With DFT-PBEsol, we obtain for tetragonal BaP2Zn2 (I4/mmm) an average volume per atom of 20.4 Å³/atom. Experiment gives it a volume of 21.37 Å³/atom (diffraction).
Calculations on cubic CuLiPd2 (Fm-3m) with DFT-PBE yield an average volume per atom of 13.5 Å³/atom.
Calculations on trigonal Ge3La2Ni2Pd2Zn3 (P-3m1) with DFT-PBEsol yield an average volume per atom of 17.1 Å³/atom.
With DFT (LDA), we obtain for 2H graphite (carbon) an average volume per atom of 8.7 Å³/atom. Experiment gives C (P63/mmc) a volume of 8.82 Å³/atom (diffraction).